DFT results

We ran DFT-PBE on hexagonal LaMn3As3 (P63/mmc) and found that its magnetic moment is 0.0 μB per atom. We ran DFT (LDA) on distorted inverse spinel lithium copper vanadate (remark: doubtful: the cell isn't fully relaxed) and found that its magnetic moment is 0.0 μB per atom. As measured, it has a saturation moment per atom of 0.1643 μB (single crystal, in a saturating field, along c, 1.3 K, pulsed-field magnetisation). When rhombohedral VCr2AlO6 (R3) ((0001)-plane biaxial strain: +2%, cell clamped out of plane) is calculated with HSEsol (remark: not the ground state), the magnetic moment is 0.8 μB per atom. When orthorhombic BaMn3O7 (Pmmn) is calculated with PBE+U, the magnetic moment is 0.0 μB per atom. We ran DFT-PBEsol on tetragonal Sr2HfMnO6 (P4/mmm) (at the lattice parameters of Sr2HfTiO6) and found that its magnetic moment is 0.3 μB per atom. When rhombohedral Li2MnV3O8 (R3m) (ε = -1.5% along [0001], all other strain components zero) is calculated with revTPSS, the magnetic moment is 0.6 μB per atom. When CoMnP (P-62m) is calculated with DFT-PBE, the magnetic moment is 1.0 μB per atom. In the lab, CoMnP (Pnma) shows a net moment of 1.01 μB/atom (from the magnetisation). When monoclinic Fe4CoNi (Pm) (+4.5% [100]/[010] shear strain) is calculated with vdW-DF-C09, the magnetic moment is 2.0 μB per atom. We ran DFT-HSE06 on trigonal TiPtSe2Te2 (P-3m1) (3 GPa) and found that its magnetic moment is 0.1 μB per atom. We ran DFT (LDA) on monoclinic MoV3Se8 (C2/m) ((001)-plane biaxial strain: -2.4%, cell clamped out of plane) and found that its magnetic moment is 0.2 μB per atom. When hexagonal Cs2KCo3F9 (P63/mmc) is calculated with PBE+U, the magnetic moment is 0.6 μB per atom. When Na2Mn3InO8 (R-3m) is calculated with PBE+U, the magnetic moment is 0.7 μB per atom. We ran PBE+D3(BJ) on VPtTe4 (P2/m) and found that its magnetic moment is 0.3 μB per atom. We ran DFT-PBE on orthorhombic Mn2CrCP (Cmcm) and found that its magnetic moment is 1.0 μB per atom. When L10 iron platinum (5 GPa) is calculated with DFT-PBE, the magnetic moment is 1.6 μB per atom. Experiment gives FePt (P4/mmm) at ambient pressure a net moment of 1.7 μB/atom. When spinel manganese thiochromite (Fd-3m) is calculated with r2SCAN+rVV10 (remark: not the ground state), the magnetic moment is 1.6 μB per atom. When MnCr2S4 (Fd-3m) is measured, the saturation moment per atom is 0.181 μB (spinel, 4.2 K, at 10 kOe). When orthorhombic lithium iron phosphate (Pnma) is calculated with DFT-PBEsol (remark: not the ground state), the magnetic moment is 0.6 μB per atom. Measurements on LiFePO4 (Pnma) find a saturation moment per atom of 0.6286 μB (orthorhombic olivine, single crystal, in a saturating field, 5 K, pulsed-field magnetization). We ran DFT-PBE on rhombohedral FeAu2Ni4 (R-3m) and found that its magnetic moment is 0.8 μB per atom. We ran DFT-PBEsol on MnFePtNi9 (Amm2) (+4.5% uniaxial strain along [100], other dimensions held) and found that its magnetic moment is 1.0 μB per atom. When monoclinic VTiNbO6 (Cm) ((001) biaxial strain, ε = +1.5%) is calculated with DFT-PBE, the magnetic moment is 0.2 μB per atom. We ran DFT-r2SCAN on a sheet of VNi3Te8 (+2.25% biaxial strain in its plane) and found that its magnetic moment is 0.2 μB per atom. We ran DFT-HSE06 on K6MnO4 (P63mc) (spins ferromagnetic) and found that its magnetic moment is 0.5 μB per atom. When tetragonal EuPt3As (P4/nmm) is calculated with PBE+U, the magnetic moment is 1.4 μB per atom. When hexagonal Fe5Ni (P-6m2) (at the lattice parameters of Ru5Ni) is calculated with DFT-PBEsol (remark: doubtful), the magnetic moment is 2.0 μB per atom.